{"formula": "cubic MnNbRb2F6", "sg": "Fm-3m, No. 225", "xc": "r²SCAN", "cell volume per atom [Å3/atom]": 16}
{"formula": "cubic AlAuYLi", "sg": "F-43m, No. 216", "xc": "r²SCAN", "cell volume per atom [Å3/atom]": 18}
{"formula": "alpha-SnS", "sg": "Pnma, No. 62", "case": "-2.25% biaxial strain in the (001) plane", "xc": "PET-OMat-S (machine-learned potential)", "cell volume per atom [Å3/atom]": 25, "measured": "unstrained SnS (Pnma): volume 24.19 Å³/atom (diffraction)"}
{"formula": "orthorhombic AlGa2N2P", "sg": "Imm2, No. 44", "case": "+0.5% biaxial strain in the (100) plane", "xc": "WC", "cell volume per atom [Å3/atom]": 14}
{"formula": "tetragonal ZnRhV", "sg": "P4/nmm, No. 129", "case": "-2% biaxial strain in the (001) plane", "xc": "r²SCAN+D3(BJ)-ATM", "cell volume per atom [Å3/atom]": 13}
{"formula": "tetragonal PbSnLa2O2", "sg": "P4mm, No. 99", "xc": "BEEF-vdW", "cell volume per atom [Å3/atom]": 25}
{"formula": "Ru4NiPdAl4", "sg": "Amm2", "case": "-1.5% uniaxial strain along [001]", "xc": "HSE06", "cell volume per atom [Å3/atom]": 13}
{"formula": "GeSi7", "sg": "I-42m", "xc": "MS2", "cell volume per atom [Å3/atom]": 20}
{"formula": "Ca2SnO4", "sg": "Pbam", "case": "at 3 GPa", "xc": "r²SCAN", "cell volume per atom [Å3/atom]": 13, "measured": "Ca2SnO4 (Pbam) at ambient pressure: volume 13.02 Å³/atom (diffraction)"}
{"formula": "hexagonal SnSc2", "sg": "P63/mmc, No. 194", "xc": "vdW-DF-cx", "cell volume per atom [Å3/atom]": 22}
{"formula": "PF5", "sg": "P63/mmc", "case": "at 1.5 GPa", "xc": "LDA", "cell volume per atom [Å3/atom]": 11}
{"formula": "orthorhombic GaV5", "sg": "Cmmm, No. 65", "xc": "HSE06", "cell volume per atom [Å3/atom]": 13}